First-principles data

According to MACE-MPA-0+D3(BJ) (machine-learned potential), alpha-cristobalite GeO<sub>2</sub> (P4<sub>1</sub>2<sub>1</sub>2) ((100) biaxial strain, ε = +2.4%) has an E<sub>strain</sub> of 2.806 meV per atom and a mean biaxial stress (tension positive) of 1.182 GPa.
According to PET-OMat-S+D3(BJ) (machine-learned potential), rhombohedral CH<sub>6</sub>BF<sub>4</sub>N<sub>3</sub> (R3m) has a volume of 9.3 Å³ per atom. Experiment gives it a volume of 9.73 Å³/atom (diffraction).
At the r²SCAN level, triclinic ZnHgGe<sub>2</sub>P<sub>3</sub>As (P1) shows a lattice parameter a of 5.625 angstrom, a unit cell dimension b of 5.650 angstrom, a lattice parameter c of 6.755 angstrom, a density ρ of 5.524 g cm⁻³ and a mean distance to the closest neighbouring atom of 2.375 angstrom.
According to HSE, trigonal thallium lithium chromium hydride (Tl<sub>2</sub>LiCrH<sub>6</sub>) (P-3m1) has a magnetization M of 0.30 μ_B/atom.
At the r2SCAN+D3(BJ) level, ScGaCl6 (C2) shows a volume of 24.4 Å³ per atom.
According to r²SCAN, rhombohedral In<sub>2</sub>Al<sub>5</sub>P<sub>3</sub>Sb<sub>4</sub> (R3m) has a formation energy of -0.32 eV/atom.
At the HSE level, triclinic yttrium copper oxide (Y<sub>3</sub>CuO<sub>6</sub>) (P-1) shows a calculated direct gap E<sub>g</sub>,dir of 2.465 eV.
At the GGA-PBEsol level, hexagonal titanium cobalt germanide (TiCoGe) (P-62m) (ε_[0001] = -0.8%, uniaxial) shows a volume of 13.2 Å³ per atom.
According to SevenNet-l3i5 (machine-learned potential), orthorhombic cobalt carbide (Co<sub>2</sub>C) (Pnnm) (uniaxially strained by +1.6% along [001], zero transverse strain) has an E<sub>strain</sub> of 2.659 meV per atom and an applied uniaxial stress (σ > 0 for tension) of 5.820 GPa.
At the HSE06+D3 level, BaBi2O4 (R-3m) shows a C<sub>33</sub> of 33.82 GPa, a C<sub>44</sub> of 3.35 GPa and a polycrystalline Poisson's ratio ν (Hill average) of 0.412.
According to HSE, ScPtAuCu (Pmmm) (+2.25% biaxial strain in the (001) plane) has an electronic DOS in a window of about ±0.2 eV centered on the Fermi energy of 0.388 states/eV per atom and an average v<sub>F</sub> of 6.294 10⁵ m/s.
At the GGA-PBEsol level, rhombohedral intermetallic PdAg<sub>2</sub>Sn<sub>4</sub> (R-3m) shows a volume of 22.5 Å³ per atom.
At the SevenNet-0 (machine-learned potential) level, tetragonal intermetallic Ir<sub>4</sub>Au<sub>5</sub>Ni (P4/mmm) shows a formation energy of 0.41 eV/atom.
According to r2SCAN+rVV10, Fe3CuPtNi7 (Pmmm) has a calculated energy band gap of 0.00 eV.
According to DFT-LDA, beta-Li<sub>3</sub>PO<sub>4</sub> (Pmn2<sub>1</sub>) (uniaxially strained by -3% along [100], zero transverse strain) has an E<sub>strain</sub> of 3.817 meV per atom and an applied uniaxial stress (σ > 0 for tension) of -4.610 GPa.
According to DFT-LDA, CdSnAs2 (Ama2) (remark: doubtful: it includes the strain energy of another functional's geometry) has an energy relative to the I-42d ordering of 34.73 meV per atom.
At the r2SCAN+D3(BJ) level, monoclinic C<sub>18</sub>H<sub>15</sub>NO<sub>2</sub> (P2<sub>1</sub>) (remark: doubtful: the cell isn't fully relaxed) shows a volume of 9.2 Å³ per atom. When it is measured, the volume is 9.53 Å³/atom (193 K, diffraction).
According to rVV10, CS2 (Cmce) has a wavenumber of the lowest-lying optical phonon at the Brillouin zone centre (negative if imaginary) of 40.18 1/cm.
At the RPA@PBEsol level, AlV3C2N2 (P-6m2) (remark: doubtful: it includes the strain energy of another functional's geometry) shows a formation energy of -0.51 eV/atom.
According to GW (G0W0@PBE), triclinic Cu<sub>2</sub>ZnCdGa<sub>2</sub>S<sub>6</sub> (P1) (+2.4% (001) biaxial strain, out-of-plane dimension fixed) has a calculated direct gap E<sub>g</sub>,dir of 0.793 eV.
At the MS0 level, hexagonal lutetium gold silicide (LuAuSi) (P-6m2) shows a volume of 18.4 Å³ per atom. Measurements on it find a volume of 18.79 Å³/atom (diffraction).
According to rev-vdW-DF2, ZrPt2S6 (C2/m) has a volume of 19.8 Å³ per atom.
According to GGA-PBEsol, orthorhombic calcium iron nitride (CaFeN<sub>3</sub>) (Cmcm) has a volume of 12.1 Å³ per atom.
According to r²SCAN, wurtzite GaAs (P63mc) (-3% biaxial strain in the (11-20) plane) has a hole conductivity effective mass (directional harmonic mean) of 0.174 m_0, an E<sub>strain</sub> of 21.62 meV per atom and a mean biaxial stress (tension positive) of -5.064 GPa. When unstrained GaAs (zinc blende, F-43m) is measured, the hole mass is 0.5 m_e.
At the WC level, tetragonal Zr<sub>2</sub>GeAs<sub>3</sub> (P-4m2) shows an electronic DOS in a window of about ±0.2 eV centered on the Fermi energy of 0.329 states/eV per atom.
According to r²SCAN, ScAgSi (P-62m) has a volume of 17.7 Å³ per atom.
At the GGA-PBEsol level, NaCl3 (R-3m) (-1% uniaxial strain along [1-100]) shows an E<sub>strain</sub> of -0.029 meV per atom and an applied uniaxial stress (σ > 0 for tension) of -0.029 GPa.
According to optB88-vdW, rhombohedral strontium osmium rhodium oxide (Sr<sub>2</sub>OsRhO<sub>6</sub>) (R-3) has an electronic DOS in a window of about ±0.2 eV centered on the Fermi energy of 0.317 states/eV per atom, a spin polarization P close to the Fermi level of 42.76 % and a largest atomic spin magnetic moment of 1.653 μ_B.
At the r²SCAN level, tetragonal BaAgTeF (P4/nmm) shows a formation energy of -2.21 eV/atom.
At the r²SCAN level, rhombohedral ruthenium cobalt silicide (RuCoSi<sub>4</sub>) (R-3m) (at 5 GPa) shows a volume strain ε<sub>V</sub> of -2.437 %.
According to GGA-PBEsol, rhombohedral ruthenium silver fluoride (RuAgF<sub>6</sub>) (R-3) (ε_[0001] = -1.2%, uniaxial) (remark: doubtful) has a hole conductivity effective mass (directional harmonic mean) of 3.413 m_0.
At the optB86b-vdW level, monoclinic AlNF (C2/m) (same cell size and shape as InNF) shows a conduction-band effective mass of 0.67 m_0.